[WC] tetragonal Na2SrSiS4 in I-42m: calculated band gap Eg = 2.92 eV [expt.: Na2SrSiS4 (R3c): band gap 3.87 eV (powder, 295 K, diffuse reflectance)]
[MACE-MPA-0 (machine-learned potential)] Zn3HgTe4 in P-43m, P-42m order: average volume per atom = 31.5 Å^3/atom
[MACE-MPA-0 (machine-learned potential)] trigonal Ga6PN5 in P31m, under biaxial strain of +1.5% in the (0001) plane: strain-induced change in total energy = 4.461 meV per atom, average in-plane normal stress (+ tensile, − compressive) = 3.526 GPa
[hybrid DFT (HSE06)] trigonal GST147 (remark: doubtful: the step to a band edge, which was taken from another method's bands, may not hold here): calculated min. direct gap = 0.298 eV